DFT results

Within PET-MAD-S 1.6 (machine-learned potential), KLiO8Br2 (R-3m, #166) (under 5 GPa) is found to have a mean atomic volume of 12.6 Å³/atom. IrCoSi2 (P4/mmm) was studied in PET-OMat-S (machine-learned potential) (remark: doubtful: it relaxed to a cell whose proportions differ from the given one's by over 8%), where its incompressibility equals 218 GPa. Within PBE, a 2D form of Pt4Se3S3Te2 is found to have a calculated direct gap E_g,dir of 0.633 eV. WMn4Co10Ge5 (R-3m, #166) was studied in PBE, where its E_form equals -0.18 eV atom⁻¹. TiSnS4 (P-3m1, #164) was studied in PBE (remark: doubtful: it includes the strain energy of another functional's geometry), where its E_form equals -0.79 eV atom⁻¹. β-BiI was studied in r²SCAN+D3(BJ), where its distance from iodine to the closest atom in its first coordination shell equals 3.110 angstrom and its maximum first-shell I–neighbour separation r_max equals 3.125 angstrom. A sheet of ZrSeTe (+2% biaxial strain in its plane) was studied in PBEsol, where its mean density of states in a window of roughly ±0.2 eV centred on E_F equals 0.145 states/eV per atom. Within GW (G₀W₀@PBE), cubic CaSnO3 (using the PbSnO3 cell parameters) is found to have a calculated band-gap energy of 2.92 eV. Experiment gives unstrained CaSnO3 (Pnma) a band gap of 4.4 eV (powder, diffuse reflectance). Within PET-OMat-S (machine-learned potential), InGaSb2 (P3m1) (remark: without LO-TO splitting) is found to have a maximum zone-center phonon frequency (no LO-TO splitting) of 189 cm⁻¹. Within LDA, AlAs (P63/mmc, #194) (under 2 GPa) is found to have a mean density of states in a window of roughly ±0.2 eV centred on E_F of 0.227 states/eV per atom and a mean magnitude of the group velocity on the Fermi surface of 6.005 10⁵ m/s. Within PBE, In2GaAlS6 (P-6m2) (at 0.5 GPa) is found to have an a of 3.988 angstrom, a unit-cell edge length c of 15.47 angstrom, a ρ of 4.043 g/cm^3, a ⟨d_NN⟩ of 2.455 angstrom, a distance from indium to the closest atom in its first coordination shell of 2.676 angstrom and a maximum first-shell In–neighbour separation r_max of 2.683 angstrom. Within r2SCAN, κ-carbide Co3AlC is found to have a mean atomic volume of 10.0 Å³/atom. Within PBE+D3(BJ), GaAl2B3N6 (Cm, #8) ([010] axis strained uniaxially by -0.75%) is found to have a maximum first-shell B–neighbour separation r_max of 1.563 angstrom and a mean lateral strain ε_lat of 0.085 %. Within RPBE, Ba2AlTaO6 (Fm-3m, #225) (remark: doubtful: it includes the strain energy of another functional's geometry) is found to have an E_form of -2.78 eV atom⁻¹. AuSbS2 (P3m1) (at 1 GPa) was studied in PBEsol, where its mean atomic volume equals 24.7 Å³/atom. Within r2SCAN, ZrCl4 (P2/c) (-4.5% uniaxial strain along [010]) is found to have a calculated band-gap energy of 3.88 eV.